BaPdSe2 in #63
functional: r²SCAN
average volume per atom: 28.8 Å³ per atom

HfSn2S6 in #162
functional: HSE
average volume per atom: 26.8 Å³ per atom

MgCrO4 (magnesium chromate) in #2
functional: r²SCAN
average volume per atom: 13.9 Å³ per atom
measured: MgCrO4 (Cmcm): volume 11.78 Å³/atom (diffraction)

CuGa2O3(OH) in #14
functional: r2SCAN+D4
average volume per atom: 9.7 Å³ per atom

ScZr3C4 in #166
functional: r²SCAN
average volume per atom: 13.0 Å³ per atom

ScHf3Co2 in #227
functional: BEEF-vdW
average volume per atom: 18.1 Å³ per atom

GaGe2As in #31
functional: r²SCAN
average volume per atom: 22.9 Å³ per atom

Ti3Al5 in #12
functional: r²SCAN
average volume per atom: 15.8 Å³ per atom